First-principles data

formula  space group  case  functional  V/N [Å3/atom]  experiment
ordered PtAl0.25Ga0.75Ge  P-43m  -  DFT-HSE06  17.6  -
BeCdSSe  Pmc2_1  -  DFT-r2SCAN  20.8  -
Ga4Al2Sb3P3  P3m1  -  DFT-HSE06  24.6  -
wurtzite ZnS  P63mc  at 2 GPa  DFT-PBEsol  18.8  ZnS (P63mc) at ambient pressure: volume 19.81 Å³/atom (diffraction)